Computed values

## barium copper sulfur fluoride (#129)
PBE0 results
calculated energy band gap: 3.54 eV
observed: band gap = 3.2 eV (optical measurement)

## Cs2CdGe3Se8 (P212121), on the r2SCAN+rVV10 structure
G0W0 from HSE06 results
calculated energy band gap: 3.10 eV
observed: band gap = 2.49 eV (orthorhombic)

## c-zirconium(IV) nitride, geometry: r2SCAN
HSE06 results
calculated energy band gap: 1.55 eV
observed: band gap = 1.6 eV (cubic (c-Zr3N4))

## wurtzite-stannite Cu2MgSiS4, geometry: r2SCAN
HISS results
calculated energy band gap: 3.68 eV
observed: optical gap = 3.2 eV (at an unstated temperature, by diffuse reflectance)

## CsDyZnTe3 (Cmcm)
vdW-DF-cx results
remark: 4f levels left out
calculated energy band gap: 1.28 eV
observed: band gap = 2.12 eV (orthorhombic, approximate)

## Li2Mo2O5(SeO3)2 (#31)
PBE0 results
calculated energy band gap: 4.53 eV

## black orthorhombic cesium lead iodide, based on the r²SCAN-rVV10 crystal structure
PBE0 results
calculated energy band gap: 2.93 eV

## ErPdBi (#216)
r2SCAN+D4 results
remark: 4f levels left out
calculated energy band gap: 0.00 eV

## K2PdSe10 (#55)
SCAN results
calculated energy band gap: 1.06 eV

## tetragonal bismuth oxyiodide (#129), based on the r²SCAN-rVV10 crystal structure
HSE06 with spin-orbit coupling results
calculated energy band gap: 1.89 eV
observed: band gap = 1.89 eV (matlockite (PbFCl type), single crystal, indirect)

## Tl3PS4 (Pnma)
PBE+D3 results
remark: D3 may have made this false
calculated energy band gap: 2.09 eV
observed: band gap = 2.2 eV (from P K emission and absorption edges, error 0.3 eV, X-ray emission and absorption)

## Ba4B11O20F (#36), geometry: r2SCAN
CAM-B3LYP results
calculated energy band gap: 9.81 eV

## hexagonal chromium disilicide
optB86b-vdW results
calculated energy band gap: 0.36 eV
observed: band gap = 0.35 eV (C40, single crystal)

## Ba3ThSe7 (#44)
BEEF-vdW results
calculated energy band gap: 0.96 eV

## ZnSc2S4 (Fd-3m), on the r2SCAN structure
an optimally tuned hybrid with spin-orbit coupling results
calculated energy band gap: 1.97 eV
observed: band gap = 2.07 eV (powder, diffuse reflectance)

## BaLa2In2S7 (#55)
PBE results
calculated energy band gap: 1.32 eV

## spinel mercury indium sulfide, geometry: r2SCAN
G0W0 from r2SCAN results
calculated energy band gap: 1.49 eV
observed: band gap = 2.0 eV (spinel, 300 K, direct, optical)

## cadmium tetraphosphide (#14), geometry: r2SCAN
DD-r2SCANH with spin-orbit coupling results
calculated energy band gap: 1.02 eV
observed: band gap = 1.15 eV (monoclinic, polycrystal, thermal gap from electrical measurements, resistivity and Hall constant)

## reedmergnerite (NaSi3BO8)
PBE0 results
calculated energy band gap: 7.84 eV

## 1T-titanium ditelluride (#164)
HSE06 results
calculated energy band gap: 0.00 eV
observed: band gap = 0 eV (metallic, no gap)

## Pb2Nb2O3(SeO3)4 (#15), geometry: r2SCAN
HSE06 with spin-orbit coupling results
calculated energy band gap: 3.82 eV
observed: Pb2Nb2O3(SeO3)4 (monoclinic): band gap = 3.15 eV

## double perovskite Ba2EuSbO6
r2SCANh results
calculated energy band gap: 2.56 eV

## bismuth oxyselenide (#139), geometry: r2SCAN
LC-ωPBE results
calculated energy band gap: 5.29 eV

## α-antimony tetroxide
AM05 results
calculated energy band gap: 2.06 eV
observed: band gap = 3.26 eV (powder, UV-vis absorption at room temperature)